First-principles data

Crystal, Symmetry, experiment, Method, Volume [A^3/atom]
Ni11IrTa6Te12, Cm, -, r2SCAN+rVV10, 19.9
cubic SrRu4O12, Im-3, -, DFT-r2SCAN, 11.9
trigonal AuIn2Sn, P-3m1, -, DFT-PBEsol, 24.8
hexagonal lanthanum aluminium oxide, P6_3/mmc, LaAlO3 (Pm-3m): volume = 11.08 Å³/atom (diffraction), DFT-r2SCAN, 13.6
tetragonal CrNb5O6, I4/mmm, -, DFT-r2SCAN, 12.1
tetragonal AgCuPtS2, I4/mmm, -, r2SCAN+rVV10, 17.5
orthorhombic silicon(IV) oxide, Pnma, SiO2 (P3221): volume = 12.56 Å³/atom (diffraction), DFT-r2SCAN, 8.4
monoclinic InPaO4, C2/c, -, DFT-r2SCAN, 12.7
rhombohedral MoAgSbS, R3m, -, r2SCAN+rVV10, 19.7
orthorhombic LaFeSnO5, P2_12_12_1, -, r2SCAN+U+rVV10, 13.0
monoclinic NiTaN2, C2/m, -, DFT-r2SCAN, 12.2
cubic Fe3Sn, Pm-3m, Fe3Sn (P63/mmc): volume = 13.98 Å³/atom (diffraction), DFT-r2SCAN, 14.0
orthorhombic NbNi2As3, Pmmn, -, r2SCAN+rVV10, 14.6
orthorhombic RuRe2O6, Pbcn, -, DFT-r2SCAN, 10.3
CaLa2ZrSe6, Pnnm, -, DFT-r2SCAN, 26.3
triclinic Sn3Si3Bi, P1, -, DFT-r2SCAN, 29.6
GeSe3S, P31, -, r2SCAN+rVV10, 28.2
tetragonal NaMgPS4, I-4, -, r2SCAN+rVV10, 25.2
SiSeF8, I-4, -, r2SCAN+rVV10, 15.1
Zn3BN3, I-43m, -, DFT-r2SCAN, 11.5
orthorhombic PtAl4Ge5, Pmma, -, DFT-r2SCAN, 20.8
triclinic Ni2WO5, P-1, -, r2SCAN+rVV10, 10.3
La3CuO5, P21/m, -, DFT-r2SCAN, 17.4
rhombohedral Sc2Fe3Co, R-3m, -, DFT-r2SCAN, 14.5
hexagonal SrCaSi, P-62m, SrCaSi (Pnma): volume = 30.63 Å³/atom (diffraction), LAK, 30.4
triclinic Rb10MnGa3Al6O20(OH)4, P1, -, r2SCAN+rVV10, 14.9
triclinic CuZnV2O6, P1, -, r2SCAN+U, 10.1
cubic zirconium nitride fluoride, F-43m, -, DFT-r2SCAN, 11.6
trigonal CdGa2O2, P-3m1, -, DFT-r2SCAN, 15.6
triclinic FeZrF7, P-1, -, r2SCAN+U+rVV10, 12.3
Cd3Cr9TeS15, P1, -, DFT-r2SCAN, 19.6
YSi2N3, C2/m, -, DFT-r2SCAN, 13.0